Computed values

Task: estimate the MGGAC result for the yttrium ruthenium aluminum antimonide YRu3AlSb [P-6m2, #187].
Answer: near-EF spin polarization -25.64 % and maximum spin magnetic moment on a single atom 0.571 Bohr magnetons

Q: What does PBEsol give for wurtzite-stannite Cu2HgGeS4 [Pmn2_1, #31]?
A: The cell volume per atom is 19.5 Å^3/atom.
As measured, Cu2HgGeS4 (I-42m) has a volume of 19.84 Å³/atom (diffraction).